First-principles data

formula; symmetry; system; functional; result; measured
half-Heusler PdScSb; -; -; GW (G0W0@PBEsol); computed energy gap 0.46 eV; band gap 0.23 eV
InAgPdRe; F-43m; P = 4 GPa; GGA-PBE; net magnetization 0.59 μ_B/atom; -
Na2NiF6; Fm-3m; -; GGA-PBE; "Hill shear modulus 13.85 GPa; Hill Young's modulus EH 35.87 GPa; elastic stiffness constant C11 46.26 GPa; elastic stiffness constant C12 20.50 GPa; elastic stiffness constant C44 14.55 GPa"; -
Fe₃Li₂TeO₈; P6₃mc; under biaxial strain of +3% in the (0001) plane; GGA-PBE; lattice strain perpendicular to the (0001) planes -1.985 %; -
AlN; F-43m; -; RPBE; computed energy gap 3.36 eV; band gap 5.34 eV (zincblende)
TiSi₂O₆; C2; -; HSEsol; computed min. direct gap 6.111 eV; -
CsSbP2; Fd-3m; -; LDA; cell volume per atom 45.1 A^3/atom; -
MnRb₂Te₂; Ibam; [001], [100] shear strain component = +4.5%; GGA-PBEsol; net magnetization 1.00 μ_B/atom; -
GaLiSSe; P3m1; under biaxial strain of -1% in the (0001) plane; PBE+D3(BJ); lattice strain perpendicular to the (0001) planes 0.445 %; -
NiSe; -; ultrathin sheet, +1% equibiaxial in-plane strain; LDA; vacuum work function 4.84 eV; -
wurtzite GaSb; P63mc; -; GGA-PBEsol; "crystal density 5.603 g/cc; average nearest-neighbor distance 2.638 angstrom; lattice parameter a 4.300 angstrom; lattice constant c 7.088 angstrom; Sb-site bond length averaged over the 4 nearest neighbours 2.641 angstrom"; GaSb (F-43m): density 5.6137 g/cm³ (single crystal, 298 K)
Sr5Al9; R-3m; -1% biaxial strain in the (0001) plane; GGA-PBE; lattice strain perpendicular to the (0001) planes 0.460 %; -